Simulation summary

MACE-MPA-0 (machine-learned potential) predicts that NiCr2Se4 in #227 (-1.5% strain applied along the [001] axis) has a volume per atom of 19.3 Å³/atom.
DFT (PBEsol) predicts that W3Mo2Si10 in C2/m has a volume per atom of 13.3 Å³/atom.
SevenNet-l3i5 (machine-learned potential) gives AlNbO4 in #13 a volume per atom of 10.4 Å³/atom.
DFT (PBEsol) predicts that CrNbS4 in #65 (spin-paired calculation) has a D(E) averaged from about 0.4 eV below to about 0.4 eV above E_F of 0.828 states/eV per atom and a total energy with respect to the ferromagnetically initialized calculation of 276.7 meV per Cr atom.
DFT (PBEsol) gives SnSi3C2Ge2 in #25 a lattice constant a of 3.189 Å, a unit-cell parameter b of 3.782 Å, a cell parameter along the c axis of 10.79 Å, a theoretical density of 4.750 g cm⁻³ and an average nearest-neighbor distance ⟨d_NN⟩ of 2.070 Å.
PET-MAD-S 1.6 (machine-learned potential) gives CdHg3Zn2S6 in #156 an E_f of -0.56 eV per atom.
r2SCAN meta-GGA predicts that BiMn2InO6 in #146 has a magnetization M of 0.80 Bohr magnetons per atom.
PBE+D3 predicts that Se in #152 (1.5 GPa) has a volume per atom of 24.0 Å³/atom. In the lab, Se (P3121) at ambient pressure shows a volume of 26.10 Å³/atom (diffraction).
WC predicts that YZrS2 in #166 (6 GPa) has a D(E) averaged from about 0.2 eV below to about 0.2 eV above E_F of 0.452 states/eV per atom and an average band velocity magnitude at E_F of 7.591 10⁵ m/s.
r2SCAN+rVV10 gives WMoS3Se in #156 a volume per atom of 18.7 Å³/atom.
DFT-LDA gives MgCuO2 in #31 a D(E) averaged from about 0.2 eV below to about 0.2 eV above E_F of 0.701 states/eV per atom, a spin polarisation of the electronic states near the Fermi level of -45.26 % and a largest local magnetic moment (spin contribution) of 0.436 μ_B.
SevenNet-0 (machine-learned potential) predicts that In2GeSiO7 in #8 (remark: without LO-TO splitting) has a maximum zone-center phonon frequency (no LO-TO splitting) of 1033 cm^-1.
DFT (PBEsol) gives In6AsSb5 in #156 (ε_biax = +2% in the (0001) plane) a total energy per atom referenced to zero strain of 7.048 meV atom⁻¹ and a mean biaxial stress (tension positive) of 1.646 GPa.
DFT (PBE) predicts that MnFe2 in #164 (ε_biax = -1.5% in the (10-10) plane) has a cell parameter along the c axis of 2.394 Å, a theoretical density of 8.313 g cm⁻³, an average nearest-neighbor distance ⟨d_NN⟩ of 2.394 Å, a shortest bond length from Mn to its first coordination sphere of 2.394 Å, a largest Mn–ligand distance in the first coordination shell of 2.470 Å and a lattice strain Δd/d_0 of the (10-10) planes of 1.238 %.
DFT (PBE) predicts that LiBaGaF6 in #149 has a calculated band gap E_g of 6.14 eV.
DFT (PBEsol) predicts that Ti4PdPt3Ge4 in P-43m has a C44 of 83.44 GPa, a Poisson's ratio (Hill) of 0.331, a v_L (polycrystal) of 5.102 km s⁻¹, a v_t (polycrystal) of 2.562 km s⁻¹ and an elastic Debye temperature θ_D of 331.4 K.